Computed values

Within r²SCAN, Hf3Nb5Ru4 in I4/mmm is found to have a density of states within about 0.4 eV of the Fermi level of 0.710 states/eV per atom, a highest zone-centre vibration of the computed cell of 220.4 cm⁻¹ and an energy of mixing from Hf2Ru and Nb2Ru in the P4/mmm structure of 37.53 meV/atom.
Within GGA-PBEsol, AGS in Cc (remark: doubtful: it relaxed to a cell whose proportions differ from the given one's by over 8%) is found to have an elastic Debye temperature of 258.3 K. Experimentally, AgGaS2 (I-42d) has a Debye temperature of 255 K.
half-Heusler AsIrTi (at 4 GPa) was studied in DD-r2SCANH, where its calculated band gap equals 1.59 eV.
ordered Ga0.125Al0.875N in Cmmm (-1% (001) biaxial strain) was studied in r²SCAN, where its energy relative to the unstrained cell equals 3.959 meV/atom and its mean in-plane stress, positive in tension equals -7.370 GPa.
Within revTPSS, ordered Si0.5Ge0.5 in P3m1 is found to have a volume of 21.0 Å³/atom.
Ag2S2Sr in P-3m1 was studied in revTPSS, where its volume equals 22.0 Å³/atom.
Be2O4Pd in Cmmm was studied in SevenNet-l3i5 (machine-learned potential), where its energy of formation equals -1.19 eV/atom.
Within PBEsol+DMFT, CoO2Pd delafossite (at 10 GPa) is found to have a largest lasting moment of a d shell in the paramagnet of 0.068 μB, a largest instantaneous moment of a d shell of 1.024 μB and a mass enhancement of the quasiparticles of 1.198.
Within r2SCAN-L, AuHfPt2 in I4/mmm is found to have a density of states within about 0.2 eV of the Fermi level of 0.290 states/eV per atom and a mean Fermi velocity of 6.768 10⁵ m/s.
Within GGA-PBEsol, Al5C3N in P6_3mc (-3% (10-10) biaxial strain) is found to have a calculated smallest direct gap of 1.203 eV.
MgS3Se2Zn4 in R3m was studied in vdW-DF2, where its energy of formation equals -1.03 eV/atom.
Ag2CuPd in I4/mmm was studied in optB88-vdW, where its energy of formation equals -0.02 eV/atom.
zinc(II) selenide in P3m1 was studied in PBEsol0, where its calculated smallest direct gap equals 2.974 eV. Experimentally, ZnSe (F-43m) has a band gap of 2.7 eV (bulk).
ScPdCuGe2 in I-4m2 (-2.4% biaxial strain in the (001) plane) was studied in SevenNet-l3i5 (machine-learned potential), where its lowest optical phonon at the zone centre (negative if imaginary) equals 75.93 cm⁻¹.
Cu2ZnSiS2Se2 in Fmm2 was studied in GGA-PBEsol, where its energy of formation equals -0.48 eV/atom.
AsBiSTe2 in P2/m (lattice parameters set to BiSbTe2S values) was studied in rVV10, where its lowest optical phonon at the zone centre (negative if imaginary) equals -67.90 cm⁻¹.